According to DFT (PBEsol), a (100) film of SnSb (about 15 Å thick, with Si for the outermost Sn) has an E$_{vac}$ − E$_{F}$ of 4.6 eV.
According to DFT (PBE), a two-dimensional (2D) nanosheet of MoOS (No. 129) (2-layer) has an E$_{vac}$ − E$_{F}$ of 5.1 eV.
According to DFT (PBEsol), a PTaC$_{2}$(11-20) slab (No. 160) (12.1 Å thick layer) has an E$_{vac}$ − E$_{F}$ of 3.7 eV.
At the DFT (PBEsol) level, a hcp yttrium(11-20) slab (9.0 Å thick layer) shows an E$_{vac}$ − E$_{F}$ of 3.0 eV. Experimentally, Y (P63/mmc) has a work function of 3.1 eV (photoelectric measurement).
According to DFT-LDA, a B$_{2}$NAs(010) slab (No. 12) (4.0 Å thick layer) has an E$_{vac}$ − E$_{F}$ of 4.9 eV.
According to DFT (PBE), a CoFe(010) slab (No. 65) (10.1 Å thick layer) has an E$_{vac}$ − E$_{F}$ of 4.9 eV.
At the r2SCAN meta-GGA level, the (001) surface of rock-salt ZrC (Fm-3m) (7.1 Å film) shows an E$_{vac}$ − E$_{F}$ of 3.8 eV. In experiments on ZrC (Fm-3m), the work function is 3.8 eV.
According to PBE+D4, the (10-11) surface of Au4Ag (R-3m) (7.6 Å film) has an E$_{vac}$ − E$_{F}$ of 5.1 eV.
At the r2SCAN meta-GGA level, a film, in (100) orientation, of Sr$_{4}$As$_{2}$O (thickness ≈ 7 Å, indices referred to the ordered cell, Ca substituted for the outermost Sr) shows an E$_{vac}$ − E$_{F}$ of 3.1 eV.
According to r2SCAN meta-GGA, a (0001) film of Ag2Cu (about 13 Å thick ({111} on the underlying cubic axes), with Au for the outermost Ag) (remark: doubtful: the k-mesh, or the interpolation on it, may be too coarse) has an E$_{vac}$ − E$_{F}$ of 4.8 eV.
According to DFT-LDA, an AgCuNiSn(110) slab (No. 216) (4.4 Å thick layer) has an E$_{vac}$ − E$_{F}$ of 4.4 eV.
At the r2SCAN meta-GGA level, a RuRh(001) slab (No. 12) (12.3 Å thick layer) shows an E$_{vac}$ − E$_{F}$ of 5.0 eV.
At the r2SCAN meta-GGA level, a PtAuSn$_{8}$(100) slab (No. 21) (12.9 Å thick layer) (remark: doubtful: the cells may differ in a second way, such as a distortion that only some of them made, so their differences needn't come from the stated change) shows an E$_{vac}$ − E$_{F}$ of 4.3 eV.
According to r2SCAN meta-GGA, a (100) slab of ThGe$_{2}$ (thorium digermanide) (No. 65) (4.0 Å thick layer) has an E$_{vac}$ − E$_{F}$ of 4.9 eV.
According to DFT (PBEsol), a neutral missing Ta atom (VTa) in a sheet of TaS$_{2}$ (tantalum(IV) sulfide) (supercell of 36 atoms) has an E$_{vac}$ − E$_{F}$ of 6.0 eV.
According to DFT (PBE), a fluorite-type AuGa$_{2}$(111) slab (3.5 Å thick layer) has an E$_{vac}$ − E$_{F}$ of 4.2 eV.